Calculated properties

According to DD-r²SCANH, wurtzite-stannite Cu2CdSiS4 (at 2.5 GPa) has a theoretical smallest direct gap of 2.652 eV. In experiments on Cu2CdSiS4 (orthorhombic, Pmn21) at ambient pressure, the band gap is 2.45 eV. According to r2SCAN, MgCu2GeTe3Se (space group Cm) has a theoretical smallest direct gap of 0.387 eV. At the r2SCAN level, Hf2ZrS6 (space group Cm) (+2% uniaxial deformation along [100]) shows a theoretical smallest direct gap of 1.392 eV. At the MN12-SX level, Sr2Ca2Bi2S (space group I4/mmm) (-3% uniaxial deformation along [001]) shows a theoretical smallest direct gap of 1.642 eV. According to HSE06, Zn2SnPbSb4 (space group I-4) (at 3 GPa) (remark: doubtful) has a theoretical smallest direct gap of 0.225 eV. According to SCAN, Lu3Y2GaN6 (space group P-6m2) (on the lattice of Sc3Y2GaN6) has a theoretical smallest direct gap of 1.600 eV. At the WC level, YSc3Ga2N6 (space group P2/m) (constrained to the YSc3In2N6 lattice) shows a theoretical smallest direct gap of 0.381 eV. At the r²SCAN0 level, AlBAs2 (space group P-4m2) shows a theoretical smallest direct gap of 2.076 eV. At the HSE03+SOC level, Ag2HgBr2I2 (space group P1) shows a theoretical smallest direct gap of 1.985 eV. At the mBJ level, SrLu2O4 (space group Fd-3m) shows a theoretical smallest direct gap of 5.594 eV. At the HSE06 level, HfSiC2 (space group P63mc) shows a theoretical smallest direct gap of 1.783 eV. According to PBEsol+SOC, wurtzite magnesium selenide (space group P63mc) has a theoretical smallest direct gap of 2.409 eV. Experiment gives MgSe (zinc blende, F-43m) a band gap of 4.05 eV (300 K). According to HSE06, rutile stannic oxide (space group P42/mnm) ((100)-plane biaxial strain: +3%) has a theoretical smallest direct gap of 2.555 eV, an energy relative to the unstrained cell of 19.74 meV/atom and a mean in-plane stress, positive in tension of 8.643 GPa. In the lab, unstrained SnO2 (P42/mnm) shows a band gap of 3.5 eV (approximate). According to GW (G₀W₀@r²SCAN), KNaTl2I4 (space group P2/m) (+3% strain along [100], no Poisson relaxation) has a theoretical smallest direct gap of 4.511 eV. According to CAM-B3LYP, NaAlSbH (space group P63mc) has a theoretical smallest direct gap of 5.341 eV, a shear modulus (Hill average) of 18.73 GPa, a Young's modulus (Hill average) of 46.57 GPa, an elastic constant C11 of 83.28 GPa, an elastic constant C12 of 24.38 GPa and an elastic constant C13 of 11.46 GPa. According to LDA, Al4P3As (space group Amm2) (-1.5% biaxial strain in the (010) plane) has a theoretical smallest direct gap of 1.138 eV. At the LAK level, ScAuO2 (space group P63/mmc) (+1% biaxial strain parallel to (0001), zero out-of-plane strain) shows a theoretical smallest direct gap of 2.563 eV. At the TPSS level, ScInAlN3 (space group P3m1) (-2.25% uniaxial deformation along [1-100]) shows a theoretical smallest direct gap of 2.159 eV. At the vdW-DF-cx level, Cd3Zn2Te5 (space group R3m) (+1.5% uniaxial deformation along [11-20]) shows a theoretical smallest direct gap of 0.548 eV. In the lab, Zn0.40Cd0.60Te (alloy, F-43m) shows a band gap of 1.84 eV (film, 4.5 K, exciton photoluminescence plus binding energy). According to r²SCAN-L, ZrSiO4 (space group I41/amd) (+2% biaxial strain in the (110) plane, other dimensions held) has a theoretical smallest direct gap of 4.742 eV. At the LDA level, GaAl4As4Sb (space group I-4m2) shows a theoretical smallest direct gap of 0.951 eV. At the AM05 level, In4P3As (space group Pmm2) shows a theoretical smallest direct gap of 0.278 eV. According to PBEsol, Al5PSb4 (space group I-4) has a theoretical smallest direct gap of 1.463 eV. According to LDA, BiScSb2S6 (space group R3m) has a theoretical smallest direct gap of 0.497 eV. At the r2SCAN level, lead scandium tantalate (space group P4/mmm) (constrained to the Pb2AlTaO6 lattice) shows a theoretical smallest direct gap of 2.109 eV. According to HSE06, zinc aluminate spinel (space group Fd-3m) (-2.25% uniaxial deformation along [111]) has a theoretical smallest direct gap of 5.931 eV. According to optB88-vdW, potassium hexafluoroantimonate(V) (space group R-3) has a theoretical smallest direct gap of 4.804 eV. At the HSE06 level, Sc3In3YN7 (space group R3m) shows a theoretical smallest direct gap of 3.059 eV and a hole mass (harmonic mean over directions) of 0.440 m_e. At the r²SCAN50 level, Mg5SeTe4 (space group I-4m2) (constrained to the Mg5STe4 lattice) shows a theoretical smallest direct gap of 5.481 eV. According to PBEsol, magnesium hexafluorostannate (space group Fm-3m) (at 16 GPa) has a theoretical smallest direct gap of 5.996 eV. According to PBE0-1/3+SOC, Cs2NaLiZn2O4 (space group Cm) has a theoretical smallest direct gap of 4.996 eV. According to DD-RSH-CAM, ZrCuSiAs-type LaZnAsO (space group P4/nmm) has a theoretical smallest direct gap of 1.606 eV. Experiment gives it a band gap of 1.5 eV (tetragonal ZrCuSiAs-type, quoted from earlier work).